Calculations on LiBa2AgP2 (P-6m2) with hybrid DFT (HSE06) yield a calculated direct gap Eg,dir of 1.379 eV and an orientationally averaged effective hole mass (harmonic average) of 0.203 m₀.

With r²SCAN+rVV10, we obtain for Cu2ZnCoMg2 (No. 12) an electronic density of states near the Fermi level (within about 0.4 eV) of 0.569 states/eV per atom and a mixing energy relative to Mg2CoZn3 and Mg2CoCu3 in the R-3m structure of -29.92 meV/atom.

With PET-MAD-S 1.6 (machine-learned potential), we obtain for Bi2AsS (No. 166) (remark: doubtful: it relaxed to a cell whose proportions differ from the given one's by over 8%; without LO-TO splitting) a top zone-centre optical mode of 188 1/cm.

With PET-OMAD-S (machine-learned potential), we obtain for 15R-ZnS (No. 160) ((0001) in-plane biaxial strain of +0.8%) a V/N of 19.4 Å³ per atom. Experiment gives unstrained ZnS (15-layer polytype, R3m) a volume of 19.85 Å³/atom (diffraction).

With DFT (LDA), we obtain for Zr4RuCu (Cmmm) a formation energy from the elements of -0.28 eV/atom.

With OFR2, we obtain for ordered Mg2CuSn0.5Ge0.5 (No. 187) an electronic density of states near the Fermi level (within about 0.2 eV) of 0.343 states/eV per atom.

Calculations on Cs2GeCl2I2 (I4/mmm) (on the lattice of Cs2SnCl2I2) with DFT-PBEsol (remark: without LO-TO splitting) yield a top zone-centre optical mode of 137 1/cm.

Calculations on ordered YAgSe1.5S0.5 (No. 8) (4 GPa) with hybrid DFT (HSE06) yield a calculated E_gap of 2.35 eV.